Computed values

Within PBE+D4, S [P3_121, No. 152] ((11-20) plane strained biaxially by +2.4%, remaining dimensions unchanged) (remark: without LO-TO splitting) is found to have a highest-frequency Γ mode without LO–TO splitting of 457 cm^-1. As measured, unstrained S (Fddd) has a highest zone-centre phonon of 476.8 cm⁻¹ (vibrational spectroscopy below 20 K). wurtzite LiI was studied in PBEsol, where its density equals 3.491 g cm⁻³, its mean NN distance equals 2.744 Å, its length of lattice vector a equals 4.497 Å, its unit cell dimension c equals 7.270 Å and its mean I-site bond distance (CN = 4) equals 2.745 Å. When LiI (B1, Fm-3m) is measured, the density is 4.06 g/cm³. When LiI (P63mc) is measured, a = 4.514, c = 7.311 Å (film, X-ray diffraction).